DFT results

1. monoclinic Nb₂TiWS₈ [Cm]: PBEsol atomic volume 20.9 Å³ per atom
2. VInO$_4$ [Cmmm]: PET-MAD-S 1.6 (machine-learned potential) atomic volume 11.2 Å³ per atom [measured: VInO4 (Cmcm): volume 13.53 Å³/atom (diffraction)]
3. Co$_3$Fe [Pmm2], +0.5% biaxial strain in the (001) plane: rev-vdW-DF2 atomic volume 10.8 Å³ per atom
4. Cu$_3$Co$_2$ [R-3m]: PBEsol atomic volume 10.9 Å³ per atom